{"formula": "tantalum carbide (TaC)", "sg": "P6₃/mmc", "case": "at 10 GPa", "xc": "r²SCAN", "V/N [Å³ per atom]": 11, "lab value": "TaC (Fm-3m) at ambient pressure: volume = 11.04 Å³/atom (diffraction)"}